DFT results

With HSE, we obtain for PrGaO3 (space group Pnma) (remark: 4f levels left out) a theoretical band gap of 5.60 eV.

Calculations on Ag2CdSnSeS3 (space group Cm) with DD-RSH-CAM with spin-orbit coupling yield a theoretical band gap of 1.48 eV.

Calculations on chalcopyrite TlCuS₂ with HSE06 with spin-orbit coupling yield a theoretical band gap of 0.00 eV.

Calculations on CrAl4 (space group Cm) with r²SCAN yield a theoretical band gap of 0.00 eV.

With r²SCAN+rVV10, we obtain for Pb₂Sn₂SbP₂ (space group R3̄m, No. 166) a theoretical band gap of 0.00 eV.

With r²SCAN, we obtain for Ta₆CN (space group P3̄1c, No. 163) a theoretical band gap of 0.00 eV.

Calculations on arsenopyrite-type RuSbTe (space group P2₁/c, No. 14) with r²SCANh yield a theoretical band gap of 1.15 eV. Measurements on it find a band gap of 0.5 eV (thermal gap, from data above 500 K, resistivity vs temperature).

With HSE, we obtain for BaAg₂SnS₄ (space group I222, No. 23) a theoretical band gap of 1.40 eV. As measured, BaAg2SnS4 (I222) has a band gap of 1.77 eV (powder, UV-Vis-NIR diffuse reflectance).

With GGA-PBEsol, we obtain for Sc₅Ru₃ (space group P6₃/mcm, No. 193) a theoretical band gap of 0.00 eV.

Calculations on BiSbTe₃ (space group P2/m, No. 10) with HSE yield a theoretical band gap of 0.47 eV.

Calculations on CaZr₂Ir₂ (space group P4/mbm, No. 127) with r²SCAN yield a theoretical band gap of 0.00 eV.

Calculations on LuInO₃ (space group Ibca, No. 73) with HSE yield a theoretical band gap of 3.65 eV.

With HSE, we obtain for ordered Mg₀.₄Cd₀.₆Se (space group Cmc2₁, No. 36) a theoretical band gap of 2.31 eV.

Calculations on SrRu₂Ge₂ (space group I4/mmm, No. 139) with r²SCAN yield a theoretical band gap of 0.00 eV.

Calculations on Lu₆WO₁₂ (space group R3̄, No. 148) with HSE yield a theoretical band gap of 4.34 eV.

Calculations on barium gadolinium tantalate (space group I4/m, No. 87) with HSE yield a theoretical band gap of 5.02 eV.